Simulation summary

## IrGaSe₃ (#160)
DD-r2SCANH with spin-orbit coupling results
computed Eg: 1.26 eV

## CaMgSe2 (R-3m)
r2SCAN+rVV10 results
computed Eg: 2.83 eV

## K3Sb7O9S3 (P63)
r²SCAN results
computed Eg: 2.10 eV
lab value: optical gap 2.29 eV (cetineite, single crystal, 298 K, optical absorption threshold)

## CrTaO4 (P2/c)
r2SCAN+U results
computed Eg: 2.63 eV
lab value: CrTaO4 (alloy, P42/mnm): band gap 2.82 eV (UV-vis diffuse reflectance)

## 2H-CuAlO2 (P63/mmc)
HSE results
computed Eg: 3.48 eV

## post-titanite CaGe₂O₅
r2SCANh results
computed Eg: 4.79 eV

## CoYTe (#216)
r²SCAN results
computed Eg: 1.05 eV

## CuYTe₂ (#156)
DD-r2SCANH with spin-orbit coupling results
computed Eg: 1.12 eV
lab value: CuYTe2 (low-temperature trigonal, P-3m1): band gap 0.6 eV (ceramic)

## ZnCdTeSe (#160)
HSE results
computed Eg: 1.65 eV

## Au₄MgCaO₈ (#82)
r²SCAN results
computed Eg: 1.98 eV

## Ga₃SbP₂ (#44)
HSE results
computed Eg: 1.40 eV
lab value: Ga3SbP2 (alloy, F-43m): band gap 1.65 eV (film)

## Pd₂La₂O₅ (#84)
HSE results
computed Eg: 2.90 eV